Calculated properties

## ScPdNiIn [F-43m]
DFT (r2SCAN) results
lowest optical phonon at the zone centre (negative if imaginary): 103.2 cm⁻¹
electron-phonon coupling constant λ: 0.437
electrons' mean free path at 300 K: 5.999 nm

## monoclinic NbTaLa₂S₈ [C2, No. 5]
vdW-DF3-opt1 results
calculated band gap: 0.58 eV

## In2GaAl3Sb6 [P31m]
hybrid DFT (HSE06) results
calculated smallest direct gap: 1.083 eV

## Ca2Zn3La [P4/mmm]
HSEsol+SOC results
calculated band gap: 0.00 eV

## monoclinic Pb₂Si₃C₃ [Pm, No. 6]
hybrid DFT (HSE06) results
lowest optical phonon at the zone centre (negative if imaginary): 21.47 cm⁻¹

## orthorhombic nickel monosilicide (NiSi) [Pmmn, No. 59], +4.5% shear deformation between [010] and [100]
PET-MAD-S 1.6 (machine-learned potential) results
lowest optical phonon at the zone centre (negative if imaginary): 169.3 cm⁻¹

## rhombohedral boron nitride, at 3 GPa
DFT (LDA) results
calculated smallest direct gap: 4.637 eV
observed: BN (hexagonal layered, P63/mmc): smallest direct gap 6.36 eV (film, 300 K, photocurrent excitation spectroscopy)

## tetragonal zirconia, +3% shear deformation between [100] and [001]
PET-OMAD-S+D3(BJ) (machine-learned potential) results
energy relative to the unstrained cell: 1.578 meV/atom
shear stress: 1.520 GPa

## ScRuCo2C [P4/mmm], +2% biaxial strain in the (001) plane
DFT (r2SCAN) results
volume: 12.2 Å³/atom

## open-framework silicon (Si24), uniaxial strain ∥ [010]: +1.6%
DFT (PBEsol) results
energy relative to the unstrained cell: 2.970 meV/atom
uniaxial stress, positive in tension: 2.788 GPa

## orthorhombic titanium orthosilicate (TiSiO₄) [Cmmm, No. 65]
revTPSS results
mean electron effective mass: 0.84 m_e

## trigonal ZrHfSe₃Te [P3m1, No. 156]
rVV10 results
remark: without LO-TO splitting
highest zone-center phonon frequency: 238 cm-1